Simulation summary

compound & space group & case & expt. & method & remark & result \\
\hline
La₂PtNiB₂N₂ & No. 115 & - & - & r²SCAN & - & formation energy per atom -1.17 eV per atom \\
Mg4Zn2GeO8 & I4/mmm & - & - & r²SCAN & doubtful & hole effective mass (harmonic mean over directions) 0.971 m_0 \\
AuAlS$_2$ & Pccm & - & - & HSE06+D3(BJ) & - & calculated bandgap energy 2.11 eV \\
TiTa$_2$W & Immm & - & - & r²SCAN & - & average volume per atom 17.2 Å³ per atom \\
Mn$_3$Zn$_2$Al & Cmmm & - & - & HSE & - & DOS near E$_F$ (about ±0.2 eV) 0.290 states/eV per atom; spin polarisation near the Fermi level -24.53 %; maximum spin magnetic moment on a single atom 4.227 Bohr magnetons \\
ordered CaSn$_{0.5}$Ge$_{0.5}$Se$_2$ & P2/m & -2.25% biaxial strain in the (001) plane, other dimensions held & - & r²SCAN & - & calculated smallest valence-to-conduction band gap at the same k-point 1.237 eV \\
SrCaS2 & R-3m & - & - & PBEsol on HSE06 bands + SOC & - & mean mobility of electrons over crystal directions at room temperature 61.15 cm2/V·s; electron mobility perpendicular to the c axis at room temperature 60.95 cm2/V·s; electron mobility (∥ c, 300 K) 61.55 cm2/V·s; electron mobility (strain-plane average, 300 K) 61.25 cm2/V·s; 300 K electron mobility, perpendicular to the plane of strain 60.95 cm2/V·s \\
Nb4N5 & I4/m & +0.8% biaxial strain in the (001) plane & unstrained Nb4N5 (I4/m): volume 11.28 Å³/atom (diffraction) & GGA-PBEsol & - & average volume per atom 11.2 Å³ per atom \\